BaPd<sub>2</sub>PAs (P4mm) | PET-OMat-S (machine-learned potential) | volume: 22 Å³ per atom
Si<sub>4</sub>C<sub>3</sub>Ge (Amm2) | DFT (r2SCAN) | lattice constant a: 3.206 Å | lattice constant b: 6.659 Å | lattice constant c: 9.447 Å | density: 3.640 g/cm³ | mean distance to the nearest neighbour: 1.957 Å
NiAgCo2 (P4mm) | DFT (PBE) | density of states within about 0.2 eV of the Fermi level: 1.047 states/eV per atom | mean Fermi velocity: 2.793 10⁵ m/s | spin polarisation near the Fermi level: -65.91 % | largest spin moment on one atom: 1.703 μB | Drude plasma energy (mean over directions): 5.974 eV | Drude plasma energy (in the basal plane): 6.285 eV
Ti2Cr2AlN3 (P63mc), -1.5% biaxial strain in the (0001) plane | DFT (PBE) | computed band gap: 0.0 eV
half-Heusler TiPtGe (F-43m), -1% biaxial strain in the (111) plane | DFT (PBEsol) | lattice constant a: 5.896 Å | density: 10.23 g/cm³ | mean distance to the nearest neighbour: 2.548 Å | shortest distance from Pt to its first shell of neighbours: 2.548 Å | longest distance from Pt to its first shell of neighbours: 2.570 Å | strain normal to the (111) plane: 0.809 % [expt.: unstrained TiPtGe (F-43m): a = 5.935 Å (powder, diffraction)]
orthorhombic Mo2NbReS8 (Imm2), ε_biax = -1.5% in the (010) plane | PET-MAD-S 1.6+D3(BJ) (machine-learned potential) | volume: 18 Å³ per atom
KAlRu<sub>2</sub>O<sub>6</sub> (Imm2) | DFT (r2SCAN) | longest distance from K to its first shell of neighbours: 2.556 Å
In2GaAlS6 (P-6m2), at 2 GPa | GLLB-SC | hole mass (harmonic mean over directions): 1.173 m_e
Li2CoNiO4 (Imma), started as Imma (form 1) | DFT (PBE) (remark: doubtful: it includes the strain energy of another functional's geometry) | formation energy: -1.4 eV per atom
GaAl<sub>3</sub>O<sub>6</sub> (Pm), (001) plane strained biaxially by +0.8% | PET-OMAD-S (machine-learned potential) | volume: 10 Å³ per atom
Pb<sub>2</sub>GeTe<sub>3</sub> (P3m1) | DFT (PBEsol) | computed smallest direct gap: 0.510 eV
hcp Zn, (11-20) plane strained biaxially by +2.25% | DFT (r2SCAN) | density of states within about 0.2 eV of the Fermi level: 0.188 states/eV per atom | mean Fermi velocity: 14.26 10⁵ m/s | mean in-plane stress, positive in tension: 3.873 GPa
In<sub>6</sub>P<sub>5</sub>Sb (Cm), uniaxial [100] strain of -1% | GFN1-xTB (tight binding) | energy relative to the unstrained cell: 0.370 meV/atom | uniaxial stress, positive in tension: -0.430 GPa
GeSiO<sub>4</sub> (C2), (001) plane strained biaxially by +0.75% | DFT (PBE) | mean electron effective mass: 0.59 electron masses
ZrSiS (P4/nmm), (001) plane strained biaxially by +2.4% | MACE-MPA-0+D3(BJ) (machine-learned potential) | energy relative to the unstrained cell: 21.63 meV/atom | mean in-plane stress, positive in tension: 8.618 GPa
SeS<sub>2</sub> (C2), (010) plane strained biaxially by -2% | PBE+D3(BJ) | lowest optical phonon at the zone centre (negative if imaginary): 72.93 cm⁻¹ | mean electronic relative permittivity: 8.786
ScBi<sub>2</sub>FeO<sub>6</sub> (R3) | DFT (PBEsol) | hole mass (harmonic mean over directions): 3.111 m_e | largest spin moment on one atom: 3.938 μB
CsNaSnF<sub>6</sub> (P3m1) | SevenNet-l3i5 (machine-learned potential) (remark: without LO-TO splitting) | highest zone-center phonon frequency: 529 cm⁻¹
NbW<sub>2</sub> (I4/mmm) | DFT (PBE) | formation energy: -0.1 eV per atom
Be<sub>3</sub>CdO<sub>4</sub> (I-42m), at the lattice parameters of Be<sub>3</sub>MgO<sub>4</sub> | DFT (r2SCAN) | mean distance to the nearest neighbour: 1.686 Å | mean distance from the Cd site to its 4 nearest neighbours: 2.039 Å
LaSc2LuO6 (R3), on the lattice of LaSc2BiO6 | DFT (PBEsol) | computed smallest direct gap: 3.997 eV
bcc Fe (Im-3m), (001) plane strained biaxially by +1.5% | EAM (force field) | volume: 12 Å³ per atom [expt.: unstrained Fe (Im-3m): volume = 11.84 Å³/atom (diffraction)]
Ga<sub>6</sub>Al<sub>2</sub>NP<sub>7</sub> (Pm), (100) plane strained biaxially by -1.6% | rSCAN | computed band gap: 1.0 eV
SrCrMnO<sub>4</sub> (Pmmn) | PBE+U | volume: 13 Å³ per atom
Cd<sub>4</sub>HgSe<sub>5</sub> (P6<sub>3</sub>mc) | MACE-MPA-0+D3(BJ) (machine-learned potential) | bulk modulus: 44 GPa
B27 FeB, uniaxial strain ∥ [010]: +2.25%, transverse dimensions constant | DFT (PBE) | density of states within about 0.2 eV of the Fermi level: 0.824 states/eV per atom | spin polarisation near the Fermi level: -70.26 % | largest spin moment on one atom: 1.244 μB | uniaxial stress, positive in tension: 9.339 GPa [expt.: unstrained FeB (Pnma): ordered moment = 1.1 μB (for Fe, 4 K, magnetisation)]
RuCoAl<sub>2</sub> (Fm-3m), uniaxial [111] strain of -0.8% | DFT (PBE) | density of states within about 0.2 eV of the Fermi level: 0.514 states/eV per atom | mean Fermi velocity: 4.684 10⁵ m/s | energy relative to the unstrained cell: 0.778 meV/atom | uniaxial stress, positive in tension: -2.510 GPa
Al2AsSb (Cm), +0.8% biaxial strain in the (100) plane | DFT (PBEsol) | energy relative to the unstrained cell: 1.277 meV/atom | mean in-plane stress, positive in tension: 1.012 GPa
RhCo (P-6m2), (0001) plane strained biaxially by +2% | DFT (PBEsol) | net magnetic moment: 1.3 μB per atom
In<sub>2</sub>Ga<sub>3</sub>P<sub>4</sub>As (Imm2), (010) plane strained biaxially by -1.6% | revPBE | hole mass (harmonic mean over directions): 0.173 m_e
GeSiCSn (R3m) | r²SCAN+rVV10 | density of states within about 0.2 eV of the Fermi level: 0.186 states/eV per atom
L12 NbRu<sub>3</sub> | rVV10 | lowest optical phonon at the zone centre (negative if imaginary): 136.9 cm⁻¹